Calculated properties

According to r2SCAN+rVV10, RbTaWO6 in Imma has a calculated band gap of 3.3 eV. In the lab, RbTaWO6 (Fd-3m) shows a band gap of 3.8 eV (powder).
According to r2SCAN0, Y$_8$Si$_7$O$_{25}$(SO$_3$) in Cm has a calculated band gap of 6.3 eV.
At the HSE06 level, defect chalcopyrite zinc thiogallate shows a calculated band gap of 3.5 eV.
According to r2SCAN+rVV10, Ag$_2$HgGeSeS$_3$ in Cm has a calculated band gap of 0.5 eV.
According to r2SCAN, Hf$_4$InN$_2$ in Cmcm has a calculated band gap of 0.0 eV.
At the HSE06 level, β-indium monoselenide shows a calculated band gap of 1.3 eV. In experiments on it, the band gap is 1.34 eV (12 K, photoluminescence).
At the r2SCAN level, NaLaFeH$_6$ in F-43m shows a calculated band gap of 1.9 eV.
According to r2SCANh, Ga$_{24}$ZrGe$_5$O$_{48}$ in P2/m has a calculated band gap of 4.1 eV.